* Cs4RbBiNbO3 (#14): r2SCAN+rVV10 calculated Eg (direct) 0.08 eV
* RbGaGe4Se10 (#2): DFT-HSE06 calculated Eg (direct) 2.60 eV, calculated Eg (with SOC) 2.40 eV
* ZnIn2GeN4 (#82): DFT-HSE06 calculated Eg (direct) 1.47 eV, calculated Eg (with SOC) 1.47 eV
* Ge3Si (P-4m2): DFT-HSE06 calculated Eg (direct) 1.18 eV
* celestine (SrSO4) (#62): DFT-HSE06 calculated Eg (direct) 8.16 eV
* InO(OH) (#31): HSE06+D3 calculated Eg (direct) 3.71 eV, calculated Eg (with SOC) 3.71 eV, volumetric mass density 6.26 g/cm³, E_hull (compound itself excluded from the hull) -4 meV per atom [experiment: optical gap = 3.7 eV (at an unstated temperature, by diffuse reflectance, on a powder), density = 6.25 g/cm³ (X-ray density)]
* ZnGa2SnN4 (I-42m): DFT-HSE06 calculated Eg (direct) 1.90 eV, calculated Eg (with SOC) 1.90 eV
* SbAs3O6 (P21): DFT-HSE06 calculated Eg (direct) 4.92 eV